Simulation summary

Ge2PbC3 (space group P3m1) (-0.75% uniaxial strain parallel to [0001]) was studied in MACE-MPA-0 (machine-learned potential) (remark: doubtful: it relaxed to a cell whose proportions differ from the given one's by over 8%), where its elastic strain energy equals 0.292 meV per atom and its uniaxial stress σ (positive in tension) equals -0.812 GPa.

monoclinic rubidium dihydrogen phosphate (space group P2_1/c) was studied in PBE, where its lattice parameter a equals 7.818 Å, its cell parameter along the b axis equals 6.405 Å, its c-axis length equals 9.564 Å, its ρ equals 2.670 g cm⁻³, its mean distance to the closest neighbouring atom equals 1.465 Å and its conventional unit cell angle β equals 108.6 °. Experimentally, RbH2PO4 (I-42d) has a density of 2.805 g/cm³ (single crystal).

Within rev-vdW-DF2, Ga2PCl (space group P-6m2) is found to have a harmonic mean of the directional hole effective masses of 1.010 m_e.

Within PBE, BVSi2 (space group R3m) (at 8 GPa) is found to have a mean atomic volume of 11.9 Å³/atom.

Within r²SCAN, AlIn2GaAs4 (space group P-42m) (uniaxial [001] strain of +1.6%, laterally clamped) is found to have a min. optical phonon freq. at Γ (imag. as negative) of 57.84 cm^-1.

WMoS4 (space group P-6m2) was studied in optB88-vdW, where its computed direct band gap equals 1.555 eV. In experiments on Mo0.5W0.5S2 (alloy, 2H, P63/mmc), the smallest direct gap is 1.94 eV (80 K, reflectance spectroscopy).

Within revPBE, Pb2TiSnO6 (space group Amm2) (remark: doubtful: it includes the strain energy of another functional's geometry) is found to have a ΔEf of -1.68 eV/atom.

Within rSCAN, beta-chromium phosphate (biaxial ε∥ = -3%, (001) plane) (remark: not the ground state) is found to have a computed bandgap energy of 1.78 eV.

Within PBEsol, ScGa2AlO6 (space group R3) (biaxial ε∥ = -0.75%, (0001) plane) is found to have an average electron effective mass of 0.38 m_e.

wurtzite indium nitride (space group P6_3mc) (biaxial ε∥ = +1.5%, (0001) plane) was studied in PBE, where its elastic strain energy equals 5.192 meV per atom and its mean biaxial stress (tension positive) equals 3.385 GPa.

HfVO4 (space group P2_1) was studied in PBEsol (remark: doubtful: it includes the strain energy of another functional's geometry), where its ΔEf equals -2.96 eV/atom.

PtCu4 (space group R-3m) ((0001) biaxial strain, ε∥ = +1.5%, ε⊥ = 0) was studied in SevenNet-l3i5 (machine-learned potential), where its elastic strain energy equals 7.248 meV per atom and its mean biaxial stress (tension positive) equals 5.719 GPa.

hexagonal boron nitride (biaxial ε∥ = -2.25%, (0001) plane) was studied in LDA, where its computed direct band gap equals 3.611 eV. When BN (hexagonal (h-BN), P63/mmc) is measured, the smallest direct gap is 6.4 eV (film, 300 K, photocurrent spectroscopy).

Within MACE-MPA-0 (machine-learned potential), spinel Y2CdSe4 (space group Fd-3m) (remark: without LO-TO splitting) is found to have an ω_max(Γ) of 205 cm^-1.

Within PBEsol, TiGeSi (space group C2/c) (biaxial ε∥ = -0.8%, (001) plane) is found to have a longest Si–neighbour distance in the first coordination sphere of 2.804 Å and a perpendicular strain ε⊥ along the (001) normal of 0.244 %.

ordered Hg0.5Zn0.5Se (space group P3m1) (P3m1-ordered, unlike-pair fraction 12%) was studied in Stillinger-Weber (force field), where its mean atomic volume equals 25.3 Å³/atom.

MgMn4O8 (space group R-3m) (spins alternating (11-20) planes) was studied in PBEsol, where its ρ equals 4.417 g cm⁻³ and its mean distance to the closest neighbouring atom equals 1.921 Å.

Within r²SCAN, Ba2CoS2Br2 (space group I4/mmm) (spins ferromagnetic) is found to have a computed bandgap energy of 0.00 eV.

MgV2O4 (space group I41/amd) (+1% biaxial strain in the (001) plane, other dimensions held) was studied in CHGNet 0.3.0 (machine-learned potential), where its elastic strain energy equals 1.736 meV per atom and its mean biaxial stress (tension positive) equals 2.069 GPa.

A nanosheet of SnBrI was studied in PW91, where its average electron effective mass equals 0.30 m_e.

Within PBE+D3(BJ), PbZnTe2 (space group P-6m2) (at 0.5 GPa) is found to have a computed direct band gap of 0.557 eV.

Zn2SnGeO6 (space group R3) (at 8 GPa) was studied in PBE, where its mean atomic volume equals 10.5 Å³/atom.

PbSnO3 (space group P4mm) was studied in PBEsol (remark: without LO-TO splitting), where its ω_max(Γ) equals 646 cm^-1.

Within optB88-vdW, Co3Pd (space group C2/m) (biaxial ε∥ = -1.5%, (001) plane) is found to have a total magnetic moment per atom of 1.33 μB per atom.